First-principles data

Task: estimate the DFT-PBE result for layered lithium cobaltate.
Answer: volume 8.2 Å³ per atom
Experiment gives it a volume of 8.06 Å³/atom (diffraction).

Q: What does HSEsol give for scheelite-type zirconium orthogermanate?
A: The calculated band gap is 5.88 eV.

Task: estimate the PBE0 result for monoclinic lanthanum dititanate [P21] (single point on the r2SCAN geometry).
Answer: calculated band gap 5.24 eV
When it is measured, the optical gap is 4.0 eV.

Q: What does DFT-PBEsol give for orthorhombic manganese metagermanate [Pbca]?
A: The calculated least direct gap is 0.23 eV.

Q: What does HSE06+D3 give for MoPt2-type VPt2 [Immm]?
A: The formation energy is -0.72 eV per atom.
Experimentally, it has a formation enthalpy of -111.6 kJ/mol (direct synthesis calorimetry at 1473 K).

Q: What does DFT-HSE06 give for beta-manganese monosulfide [F-43m]?
A: The highest phonon at Γ with LO-TO splitting is 345 cm⁻¹ and the LO phonon at Γ is 345 cm⁻¹.

Task: estimate the DFT-r2SCAN result for tetragonal Ba9SrTi10O30 (barium strontium titanium oxide) [P4].
Answer: electronic permittivity 5.47

Task: estimate the MACE-MPA-0 (a learned potential that was trained on PBE), at its own relaxed structure and not DFT's result for rhombohedral YFe3 intermetallic [R-3m].
Answer: volume 15.6 Å³ per atom